Computed values

- In2GaS3 (Immm), -0.75% biaxial strain parallel to (001): GGA-PBE unit cell dimension a 3.863 angstrom, lattice parameter b 5.677 angstrom, lattice constant c 11.88 angstrom, ρ 5.043 g/cm³, mean nearest-neighbour (NN) spacing 2.739 angstrom, d_min(S–first shell) 2.712 angstrom
- Nb5N6 (P63/mcm): DFT-LDA unit cell dimension a 5.154 angstrom, lattice constant c 10.26 angstrom, ρ 7.715 g/cm³, mean nearest-neighbour (NN) spacing 2.129 angstrom, d_min(Nb–first shell) 2.119 angstrom, longest Nb bond length in the first coordination shell 2.170 angstrom [experimental value: a = 5.193, c = 10.38 Å (diffraction)]
- Cu2SnS3 (Cc), -1% biaxial strain parallel to (001): GGA-PBEsol unit cell dimension a 6.539 angstrom, lattice parameter b 11.32 angstrom, lattice constant c 6.672 angstrom, ρ 4.874 g/cm³, mean nearest-neighbour (NN) spacing 2.290 angstrom, d_min(Cu–first shell) 2.263 angstrom [experimental value: Cu2SnS3 (Cc): a = 6.653, b = 11.537, c = 6.665 Å (single crystal, single-crystal X-ray diffraction, on the paper's own axes); unstrained Cu2SnS3 (monoclinic, Cc): density 4.708 g/cm³ (X-ray density)]
- ordered SnS1.75Se0.25 (R3m): GGA-PBE unit cell dimension a 7.537 angstrom, lattice constant c 18.24 angstrom, ρ 4.321 g/cm³, mean nearest-neighbour (NN) spacing 2.613 angstrom
- stannite-type Cu2MnSnS4: GGA-PBE unit cell dimension a 5.513 angstrom, lattice constant c 10.89 angstrom, ρ 4.303 g/cm³, mean nearest-neighbour (NN) spacing 2.350 angstrom [experimental value: a = 5.52 Å (tetragonal), density 4.38 g/cm³ (tetragonal)]
- Rb3NbO8 (I-42m): r2SCAN meta-GGA unit cell dimension a 7.100 angstrom, lattice constant c 7.963 angstrom, ρ 3.949 g/cm³, mean nearest-neighbour (NN) spacing 1.871 angstrom, d_min(O–first shell) 1.497 angstrom, longest O bond length in the first coordination shell 1.497 angstrom [experimental value: a = 7.061, c = 8.063 Å (single crystal, single-crystal X-ray diffraction)]
- CdS (P63mc): GGA-PBEsol unit cell dimension a 4.126 angstrom, lattice constant c 26.92 angstrom, ρ 4.836 g/cm³, mean nearest-neighbour (NN) spacing 2.525 angstrom, d_min(Cd–first shell) 2.524 angstrom, longest Cd bond length in the first coordination shell 2.527 angstrom [experimental value: CdS (hexagonal, P63mc): density 4.82 g/cm³ (298 K)]
- K4Cd2CS2 (P4/mmm), at p = 1 GPa: GGA-PBE unit cell dimension a 4.934 angstrom, lattice constant c 9.885 angstrom, ρ 3.156 g/cm³, mean nearest-neighbour (NN) spacing 2.867 angstrom, d_min(S–first shell) 3.065 angstrom, longest S bond length in the first coordination shell 3.069 angstrom
- ordered MoS1.5Se0.5 (P3m1): PBE+D3(BJ) unit cell dimension a 3.179 angstrom, lattice constant c 12.22 angstrom, ρ 5.701 g/cm³, mean nearest-neighbour (NN) spacing 2.421 angstrom
- Ni3Cu3Sn2 (R-3m), at p = 16 GPa: GGA-PBE unit cell dimension a 4.123 angstrom, lattice constant c 20.41 angstrom, ρ 10.02 g/cm³, mean nearest-neighbour (NN) spacing 2.517 angstrom, d_min(Sn–first shell) 2.511 angstrom, longest Sn bond length in the first coordination shell 2.952 angstrom
- MgCdSnGeO6 (R3), -3% biaxial strain in the (0001) plane: r2SCAN meta-GGA unit cell dimension a 5.090 angstrom, lattice constant c 14.14 angstrom, ρ 6.657 g/cm³, mean nearest-neighbour (NN) spacing 1.942 angstrom, d_min(O–first shell) 1.867 angstrom, longest O bond length in the first coordination shell 2.015 angstrom
- Al3B3N4P2 (Amm2): PBE+D3(BJ) unit cell dimension a 6.281 angstrom, lattice parameter b 3.057 angstrom, lattice constant c 16.19 angstrom, ρ 2.471 g/cm³, mean nearest-neighbour (NN) spacing 1.620 angstrom
- ordered Hg0.25Zn0.75S (Pm), at p = 4.5 GPa: GGA-PBEsol unit cell dimension a 6.269 angstrom, lattice parameter b 3.775 angstrom, lattice constant c 6.609 angstrom, ρ 5.574 g/cm³, mean nearest-neighbour (NN) spacing 2.301 angstrom
- InGa3As2Sb2 (Amm2), +1.5% biaxial strain in the (010) plane: r2SCAN meta-GGA unit cell dimension a 4.303 angstrom, lattice parameter b 8.464 angstrom, lattice constant c 12.23 angstrom, ρ 5.349 g/cm³, mean nearest-neighbour (NN) spacing 2.574 angstrom, d_min(Sb–first shell) 2.610 angstrom
- ZnGeN2 (R3m), at p = 10 GPa: GGA-PBEsol unit cell dimension a 3.126 angstrom, lattice constant c 15.48 angstrom, ρ 6.313 g/cm³, mean nearest-neighbour (NN) spacing 1.846 angstrom
- SrRuO3 (Pnma), uniaxial strain ∥ [001]: -1%: GGA-PBEsol unit cell dimension a 5.525 angstrom, lattice parameter b 7.822 angstrom, lattice constant c 5.478 angstrom, ρ 6.641 g/cm³, mean nearest-neighbour (NN) spacing 2.071 angstrom, d_min(O–first shell) 1.976 angstrom [experimental value: SrRuO3 (Pnma): a = 5.57 Å (on the paper's own axes); unstrained SrRuO3 (orthorhombic, Pnma): density 6.484 g/cm³]
- Mg7SeTe6 (R-3m), +2.4% biaxial strain parallel to (0001): GGA-PBE unit cell dimension a 4.279 angstrom, lattice constant c 70.56 angstrom, ρ 4.517 g/cm³, mean nearest-neighbour (NN) spacing 2.980 angstrom, d_min(Se–first shell) 2.892 angstrom, longest Se bond length in the first coordination shell 2.892 angstrom
- TaNbCN (R-3m), R-3m site ordering, fraction of unlike pairs = 25%: GGA-PBEsol unit cell dimension a 3.126 angstrom, lattice constant c 30.72 angstrom, ρ 11.50 g/cm³, mean nearest-neighbour (NN) spacing 2.184 angstrom
- Fe4Co2PtNi (C2/m): GGA-PBE unit cell dimension a 8.927 angstrom, lattice parameter b 5.134 angstrom, lattice constant c 4.450 angstrom, ρ 10.24 g/cm³, mean nearest-neighbour (NN) spacing 2.535 angstrom, conventional unit-cell parameter β 108.9 °
- LaIr3GeSi (P6/mmm), -1.5% biaxial strain in the (0001) plane: GGA-PBEsol unit cell dimension a 5.519 angstrom, lattice constant c 7.579 angstrom, ρ 13.56 g/cm³, mean nearest-neighbour (NN) spacing 2.570 angstrom, d_min(La–first shell) 3.186 angstrom, longest La bond length in the first coordination shell 3.790 angstrom
- wurtzite AlN (P63mc): GGA-PBE unit cell dimension a 3.136 angstrom, lattice constant c 5.028 angstrom, ρ 3.179 g/cm³, mean nearest-neighbour (NN) spacing 1.906 angstrom [experimental value: a = 3.11, c = 4.97 Å (wurtzite), density 3.25 g/cm³ (wurtzite, 300 K)]
- In3Te4 (Fd-3m): GGA-PBEsol unit cell dimension a 12.35 angstrom, ρ 6.036 g/cm³, mean nearest-neighbour (NN) spacing 2.884 angstrom
- Ba2CuTeO6 (I4/mmm): GGA-PBEsol (remark: doubtful) unit cell dimension a 5.620 angstrom, lattice constant c 8.421 angstrom
- paraelectric LiNbO3, at p = 4 GPa: GGA-PBEsol unit cell dimension a 5.141 angstrom, lattice constant c 13.53 angstrom, ρ 4.757 g/cm³, mean nearest-neighbour (NN) spacing 1.940 angstrom, d_min(Nb–first shell) 1.970 angstrom, longest Nb bond length in the first coordination shell 1.970 angstrom [experimental value: LiNbO3 (R-3c) at ambient pressure: a = 5.138, c = 13.499 Å (diffraction); LiNbO3 (R3c) at ambient pressure: density 4.64 g/cm³ (298 K)]
- Hf2Ta2NbC5 (R-3m), +1% biaxial strain parallel to (0001): GGA-PBEsol unit cell dimension a 3.218 angstrom, lattice constant c 38.77 angstrom, ρ 12.49 g/cm³, mean nearest-neighbour (NN) spacing 2.252 angstrom, d_min(Hf–first shell) 2.285 angstrom, longest Hf bond length in the first coordination shell 2.305 angstrom
- ScTi3C4 (Cmmm), +3% biaxial strain in the (010) plane: GGA-PBEsol unit cell dimension a 6.372 angstrom, lattice parameter b 8.619 angstrom, lattice constant c 3.176 angstrom, ρ 4.505 g/cm³, mean nearest-neighbour (NN) spacing 2.144 angstrom, d_min(Sc–first shell) 2.202 angstrom
- AuSbTe2O8 (P2): GGA-PBEsol unit cell dimension a 5.206 angstrom, lattice parameter b 6.569 angstrom, lattice constant c 5.382 angstrom, ρ 6.510 g/cm³, mean nearest-neighbour (NN) spacing 1.963 angstrom, conventional unit-cell parameter β 103.4 °
- Al2O3 (R3m): r2SCAN meta-GGA unit cell dimension a 3.003 angstrom, lattice constant c 17.34 angstrom, ρ 3.751 g/cm³, mean nearest-neighbour (NN) spacing 1.864 angstrom, d_min(Al–first shell) 1.734 angstrom, longest Al bond length in the first coordination shell 1.985 angstrom [experimental value: Al2O3 (alumina): density 3.9 g/cm³]
- orthorhombic tridymite (SiO2) (C2221), uniaxial strain ∥ [010]: -1.5%: GGA-PBEsol unit cell dimension a 5.009 angstrom, lattice parameter b 8.743 angstrom, lattice constant c 8.385 angstrom, ρ 2.174 g/cm³, mean nearest-neighbour (NN) spacing 1.615 angstrom, d_min(Si–first shell) 1.610 angstrom [experimental value: SiO2 (C2221): a = 5.034, b = 8.755, c = 8.212 Å (diffraction, on the paper's own axes); unstrained SiO2 (α-tridymite, C2221): density 2.26 g/cm³]
- CoNi3Si8 (Cmmm): GGA-PBEsol unit cell dimension a 7.577 angstrom, lattice parameter b 10.67 angstrom, lattice constant c 3.796 angstrom, ρ 4.974 g/cm³, mean nearest-neighbour (NN) spacing 2.301 angstrom
- Ge3NiP3 (P21): GGA-PBE unit cell dimension a 6.209 angstrom, lattice parameter b 5.990 angstrom, lattice constant c 13.30 angstrom, conventional unit-cell parameter β 90.20 °
- Ca2NiAl3O8 (P21): PBE+U unit cell dimension a 5.165 angstrom, lattice parameter b 8.773 angstrom, lattice constant c 8.293 angstrom, conventional unit-cell parameter β 95.30 °